DFT results

Ag$_{2}$Nb(S$_{2}$)(P$_{2}$S$_{6}$) [Pnma] was studied in revTPSS (remark: it relaxed far from the starting structure), where its calculated direct band gap equals 1.77 eV.
Within B3LYP, green phase BaTm$_{2}$CuO$_{5}$ (remark: 4f levels left out) is found to have a calculated direct band gap of 3.67 eV.
Within r2SCANh, boron carbide (B$_{4}$C) [Cm] is found to have a calculated direct band gap of 4.12 eV. Measurements on B4C (R-3m) find a band gap of 2.09 eV (boron carbide, exact stoichiometry not stated; later revised value).
Within G₀W₀@r2SCAN, eulytine-type bismuth germanate (based on the r2SCAN crystal structure) is found to have a calculated direct band gap of 5.67 eV. When it is measured, the band gap is 4.1 eV (eulytite, 298 K, approximate value).
Within DD-r2SCANH with spin-orbit coupling, ZnAs2 [P21/c] (on the r2SCAN structure) is found to have a calculated direct band gap of 0.88 eV. In the lab, it shows a band gap of 0.92 eV.
manganese phosphorus triselenide (MnPSe$_{3}$) [R$\bar{3}$] was studied in HSEsol, where its calculated direct band gap equals 2.45 eV. Measurements on it find an optical gap of 2.5 eV.
Within HSE06+D3, ordered GaSn$_{0.5}$Ge$_{0.5}$S$_{3}$ [Fdd2] (remark: D3 may have made this false; it relaxed far from the starting structure) is found to have a calculated direct band gap of 2.43 eV.
NaBaP$_{3}$O$_{9}$ [P2$_{1}$2$_{1}$2$_{1}$] (based on the r2SCAN crystal structure) was studied in r2SCANh, where its calculated direct band gap equals 7.23 eV.
Within DD-r2SCANH with spin-orbit coupling, chalcopyrite LiInTe2 [I-42d] (on the r2SCAN+rVV10 structure) is found to have a calculated direct band gap of 2.45 eV. When it is measured, the band gap is 1.46 eV (chalcopyrite).
half-Heusler HoNiSb was studied in r2SCAN+D3 (remark: 4f levels left out), where its calculated direct band gap equals 1.35 eV.
wurtzite cadmium selenide [P6$_{3}$mc] was studied in r2SCAN0, where its calculated direct band gap equals 2.47 eV. Experimentally, CdSe (P63mc) has a band gap of 1.73 eV (wurtzite, at Γ).
Within HISS, K2CuNbS4 [Fddd] (on the r2SCAN+rVV10 structure) is found to have a calculated direct band gap of 3.56 eV.
Within HSE06, Fe$_{2}$Mo$_{3}$O$_{8}$ [P6$_{3}$mc] (r2SCAN+U relaxed structure) is found to have a calculated direct band gap of 1.98 eV. In experiments on it, the band gap is 1.08 eV (300 K, ellipsometry).
Within QSGW, CsNbB$_{2}$O$_{6}$ [Pmn2$_{1}$] (based on the r2SCAN crystal structure) is found to have a calculated direct band gap of 7.53 eV.
Within PBE0, ErBiW$_{2}$O$_{9}$ [Pnma] (remark: 4f levels left out) is found to have a calculated direct band gap of 5.16 eV.
Within G₀W₀@r2SCAN+U, spinel cadmium chromium sulfide (based on the r2SCAN crystal structure) is found to have a calculated direct band gap of 2.48 eV.
K4Nb2S11 [Pca21] was studied in r2SCANh, where its calculated direct band gap equals 2.27 eV.
Within LC-ωPBE, Hg$_{3}$Se$_{2}$Br$_{2}$ [C2/m] (r2SCAN+rVV10 optimized structure) is found to have a calculated direct band gap of 7.16 eV. Experiment gives it a band gap of 2.22 eV (direct).
Within DD-r2SCANH with spin-orbit coupling, SnP$_{2}$S$_{6}$ [R3] (r2SCAN+rVV10 optimized structure) is found to have a calculated direct band gap of 2.70 eV.
Within AM05, orthorhombic indium vanadate is found to have a calculated direct band gap of 3.16 eV.
monoclinic TlGaSe2 [C2/c] (on the r2SCAN+rVV10 structure) was studied in DD-RSH-CAM with spin-orbit coupling, where its calculated direct band gap equals 1.90 eV.
rocksalt strontium telluride (r2SCAN+rVV10 optimized structure) was studied in G₀W₀@r2SCAN, where its calculated direct band gap equals 4.11 eV. Experimentally, it has a smallest direct gap of 3.6 eV (optical spectroscopy).
Within PBE0, Cs$_{2}$PdSe$_{8}$ [I4$_{1}$/acd] (r2SCAN+rVV10 optimized structure) is found to have a calculated direct band gap of 2.74 eV.
Within optB88-vdW, Li2WO3(TeO3) [P21/c] is found to have a calculated direct band gap of 3.49 eV.
CsLu$_{7}$S$_{11}$ [Cmce] (r2SCAN+rVV10 optimized structure) was studied in HSE06 with spin-orbit coupling, where its calculated direct band gap equals 2.86 eV.
Within r2SCAN0, mercurous chloride (HgCl) [I4/mmm] (r2SCAN+rVV10 optimized structure) is found to have a calculated direct band gap of 4.84 eV.
Within HSE06+D3, cubic calcium zirconate [Pm$\bar{3}$m] is found to have a calculated direct band gap of 5.35 eV.
Mg$_{3}$Al$_{2}$Si$_{3}$O$_{12}$ garnet was studied in rev-vdW-DF2, where its calculated direct band gap equals 5.15 eV. In experiments on it, the band gap is 8.7 eV (pyrope, 300 K, normal-incidence specular reflectance).
CsLu7Se11 [Cmce] was studied in PBE0, where its calculated direct band gap equals 3.16 eV.
Within HSE06, MgIn2S4 [Imma] is found to have a calculated direct band gap of 2.01 eV.
potassium trimolybdate (K$_{2}$Mo$_{3}$O$_{10}$) [C2/c] was studied in r2SCANh, where its calculated direct band gap equals 4.66 eV.
RbY(TeO$_{3}$)$_{2}$ [Pnma] (based on the r2SCAN crystal structure) was studied in G₀W₀@r2SCAN, where its calculated direct band gap equals 5.37 eV.